| compound | space group | case | theory | remark | calculated bandgap [eV] | expt. |
|---|---|---|---|---|---|---|
| Sn3S2Se4 | Cm | ultrathin sheet, 2-layer slab | r2SCAN+rVV10 | - | 1.00 | - |
| MoSeTe | Pnma | sheet, 1 layer | HSE06 | - | 1.71 | - |
| ordered Ga0.5Al0.5As | Pmn21 | (100) surface plane, 8.1 Å thick film | HSE06@PBE | - | 1.75 | - |
| ordered Sc0.5Al0.5N | P4/mmm | (110) surface plane, 10.7 Å thick film | HSE06 | - | 2.49 | - |
| Zr2Sn2SeS7 | - | ultrathin sheet | HSE06 | - | 1.03 | - |
| AlB2-type scandium diboride | - | - | r2SCAN | - | 0.00 | band gap = 0 eV (a metal, no gap) |
| BiSbSe3 | Pnma | (100) surface plane, 5.8 Å thick film | PBE | - | 0.93 | - |
| ZrTiGe2Si2 | F222 | - | LDA | - | 0.00 | - |
| TiGeSi | F222 | - | optB88-vdW | - | 0.00 | - |
| mohite (dicopper tin trisulfide) | - | (010) surface plane, 5.7 Å thick film | SCAN | doubtful: the gap is so narrow that the bands may be crossed or inverted | 0.11 | - |
| Ca2ZrRuO6 | I4/m | - | WC | - | 0.00 | - |
| MnFeNi2 | I-4m2 | (100) surface, 3.5 Å film | LDA | not the ground state | 0.00 | - |
| ordered LiCl0.75I0.25 | R-3m | - | PBE+D3(BJ) | - | 3.31 | - |
| ordered Si0.5Ge0.5 | Ama2 | - | HSE06@PBE | - | 1.00 | Si0.5Ge0.5 (alloy, amorphous): optical gap = 1.45 eV (film, hydrogenated a-Si,Ge:H, about 50 at.% Ge, glow discharge, Tauc plot) |
| BaGe3 | P63/mmc | - | PBEsol+D3(BJ) | - | 0.00 | band gap = 0 eV (a metal, no gap) |
| Li2NbBiO6 | R-3 | (11-20) surface plane, 10.4 Å thick film | HSE06@PBE | - | 2.40 | - |